With HSE06@PBE, we obtain for GaYSb2 [P3m1] a calculated lowest direct bandgap of 0.591 eV.
Calculations on BeH2 [P3121, no. 152] with DFT (PBE) yield a calculated lowest direct bandgap of 6.204 eV.
With GW (G0W0@PBEsol), we obtain for Zn2MgO3 [R3, no. 146] a calculated lowest direct bandgap of 2.932 eV. When Zn2MgO3 (alloy, P63mc) is measured, the band gap is 3.99 eV (film, optical transmission).
With HSE06 hybrid DFT, we obtain for TiPbO2S [Pmm2, no. 25] (P = 6 GPa) a calculated lowest direct bandgap of 1.021 eV.